Simulation summary

Ge3Mo5 in P63/mcm by HSE06+D3 -> energy of formation -0.08 eV/atom
AlOCl in Pmmn by GGA-PBE -> theoretical least direct gap 5.84 eV
Nb2SnC MAX phase in P63/mmc by AM05 -> isotropic shear modulus 91.2 GPa, isotropic Young's modulus 234 GPa, isotropic Poisson's ratio 0.281, elastic constant C11 284 GPa, elastic constant C12 108 GPa, elastic constant C13 136 GPa; vs observed: Young's modulus = 216 GPa (211 MAX phase)
TlBiS2 (thallium bismuth sulfide) in R-3m, on the r2SCAN+rVV10 structure by HSE06 with spin-orbit coupling -> theoretical band gap 0.26 eV; vs observed: band gap = 0.4 eV
zircon-type holmium orthovanadate by optB88-vdW -> isotropic shear modulus 52.8 GPa, isotropic Young's modulus 141 GPa, isotropic Poisson's ratio 0.333, elastic constant C11 259 GPa, elastic constant C12 51.1 GPa, elastic constant C13 86.7 GPa; vs observed: C11 = 246.4 GPa
C15 Ir2Nd by vdW-DF-cx -> volume 18.4 Å³/atom; vs observed: volume = 18.33 Å³/atom (diffraction)
TmZn in Pm-3m by revPBE -> elastic constant C33 91.7 GPa, elastic constant C44 46.3 GPa, elastic constant C66 46.3 GPa; vs observed: C44 = 52.2 GPa (300 K)
Cs2AgBiBr6 (CABB) in Fm-3m by AM05 (remark: without LO-TO splitting) -> top optical phonon 165 cm-1; vs observed: highest zone-centre phonon = 177.3 cm⁻¹ (single crystal, multi-wavelength Raman spectroscopy)
scacchite (manganese chloride) by vdW-DF3-opt2 -> lattice constant a 3.641 Å, lattice constant c 17.345 Å; vs observed: a = 3.706, c = 17.569 Å (CdCl2 type (C19), 298 K, X-ray powder diffraction)
LiOH (lithium hydroxide) in P4/nmm by B3LYP -> lattice constant a 3.534 Å, lattice constant c 4.772 Å; vs observed: a = 3.549, c = 4.334 Å (tetragonal, single crystal, single-crystal neutron diffraction)
beta-Bi2Mo2O9 by HSEsol -> energy of formation -1.71 eV/atom
Pb5Ge3O11 (lead germanate) in P3 by MS2 -> isotropic shear modulus 21.2 GPa, isotropic Young's modulus 53.4 GPa, isotropic Poisson's ratio 0.261, elastic constant C11 65.4 GPa, elastic constant C12 25.9 GPa, elastic constant C13 17.4 GPa; vs observed: shear modulus = 23.91 GPa (trigonal, single crystal, 298 K, Hill average of single-crystal constants, adiabatic, resonance), Poisson's ratio = 0.248 (trigonal, single crystal, 298 K, Hill average of single-crystal constants, adiabatic, resonance), C11 = 68 GPa (298 K, ultrasonic), C12 = 25.7 GPa (298 K, ultrasonic), C13 = 17.9 GPa (298 K, ultrasonic pulse superposition)
CsMnBr3 in P63/mmc by B3LYP -> spin moment of Mn 4.54 μB; vs observed: ordered moment = 3.5 μB (CsNiCl3 type, for Mn, 4.5 K)
L12 Pt3Sc in Pm-3m by vdW-DF3-opt2 -> volume 15.7 Å³/atom; vs observed: volume = 15.45 Å³/atom (diffraction)
rock-salt thulium arsenide by LAK -> energy of formation -1.58 eV/atom; vs observed: formation enthalpy = -72.8 kcal/mol, or -1.58 eV/atom (NaCl structure)
cubic cobalt monoxide in Fm-3m by optB88-vdW (remark: in its own antiferromagnetic order) -> net moment 0.00 μB/atom
B33 NiZr in Cmcm by rev-vdW-DF2 -> longitudinal speed of sound 5.12 km/s, transverse speed of sound 2.26 km/s, Debye temperature 293 K; vs observed: Debye temperature = 270 K (CrB type)
rock-salt barium selenide by B3LYP -> electronic permittivity 4.50; vs observed: electronic permittivity = 4.97 (rock-salt)
LiLuF4 in I41/a by GGA-PBEsol -> elastic constant C33 172 GPa, elastic constant C44 40.2 GPa, elastic constant C66 21.3 GPa
tetragonal bismuth oxide bromide in P4/nmm by vdW-DF-cx -> lattice constant a 3.926 Å, lattice constant c 8.083 Å; vs observed: a = 3.926, c = 8.103 Å (PbFCl type, 298 K)
CeCu2Si2 in I4/mmm by B3LYP -> energy of formation -0.55 eV/atom
Ni5Pr in P6/mmm by BLYP -> volume 15.0 Å³/atom; vs observed: volume = 14.12 Å³/atom (diffraction)
Ga4SnSe7 in Pc by BLYP -> volume 30.8 Å³/atom; vs observed: volume = 26.25 Å³/atom (293 K, diffraction)
alpha-ZrSi in Pnma by r2SCAN meta-GGA -> cohesive energy 6.16 eV per atom